Calculated properties

body-centered cubic W / PBEsol / bulk modulus: 335 GPa; vs experiment: bulk modulus 310 GPa (soft)
SnSi₂O₆ (space group C222), at the lattice parameters of Si₂GeO₆ / PBEsol / mean electron mass: 0.63 m_e
LaPt₃Ga₂ (space group P6/mmm), +3% equibiaxial strain in (0001) / PBEsol / density of states within about 0.2 eV of the Fermi level: 0.400 states/eV per atom / energy relative to the unstrained cell: 26.00 meV/atom / mean in-plane stress, positive in tension: 7.293 GPa
Ba2ZrTiO6 (space group P4/mmm), at 8 GPa / HSE03 / calculated band gap: 3.7 eV; vs experiment: Ba2ZrTiO6 (alloy, Pm-3m) at ambient pressure: band gap 3.3 eV (diffuse reflectance)
CdMnTe2 (space group Cm) / PBE / mean electron mass: 0.15 m_e
CdCl2-type NiCl₂, +1% equibiaxial strain in (0001) / r2SCAN+rVV10 / largest spin moment on one atom: 1.568 μB / energy relative to the unstrained cell: 1.285 meV/atom / mean in-plane stress, positive in tension: 1.250 GPa; vs experiment: unstrained NiCl2 (R-3m): ordered moment 2.11 μB (for Ni)
HfZrWC (space group P-6m2), -1% uniaxial strain along [0001] / PET-OMat-S (machine-learned potential) / volume: 16 Å³/atom
AlSc₄InN₆ (space group C2/m) / HSE06 / calculated smallest direct gap: 2.832 eV